Calculated properties

Within TPSS, VIrSi2 in Pmc21 (-3% biaxial strain in the (001) plane, other dimensions held) is found to have a calculated band gap of 0.0 eV.

Hg8S4Te3Se in P3m1 (on the lattice of Cd8S4Te3Se) was studied in DFT (PBE), where its calculated band gap equals 0.0 eV.

Cd4ZnSeS4 in Cm (-1.2% uniaxial strain along [010]) was studied in HSE06@PBE, where its calculated band gap equals 1.9 eV.

Within r²SCAN+D3(BJ), Mo₄S₅SeTe₂ in P3m1 (under 2 GPa pressure) is found to have a calculated band gap of 0.0 eV.

Within DFT (r2SCAN), Ta₂S₅ in Pmmn is found to have a calculated band gap of 1.0 eV.

In₃GaAl₂N₆ in P3m1 (P3m1-ordered, unlike-pair fraction 25%) was studied in HSE06@PBE, where its calculated band gap equals 1.5 eV.

Pb5HgSTe5 in Cm was studied in PBE0@PBE, where its calculated band gap equals 1.8 eV.

Within DFT (PBE), a free-standing 2D crystal of WMoS₂Se₂ is found to have a calculated band gap of 1.5 eV.

CdMnS2 in P3m1 (on the lattice of CdMnSe2) was studied in DFT-LDA, where its calculated band gap equals 0.2 eV. In experiments on unstrained Mn0.5Cd0.5S (alloy), the optical gap is 2.24 eV (powder, direct-gap plot, (αhν)^2, diffuse reflectance Tauc plot).

Pd₂TeSe₃ in Pc (-1.5% (001) biaxial strain) was studied in optB86b-vdW, where its calculated band gap equals 0.0 eV.

4H-silicon carbide (under 3 GPa pressure) was studied in HSE06@PBE, where its calculated band gap equals 3.2 eV. Experimentally, SiC (4H, P63mc) at ambient pressure has a band gap of 3.2 eV (300 K).

Within DFT-LDA, rutile-type silica is found to have a calculated band gap of 6.0 eV. Experimentally, it has an optical gap of 8.75 eV (single crystal, 290 K, optical absorption threshold).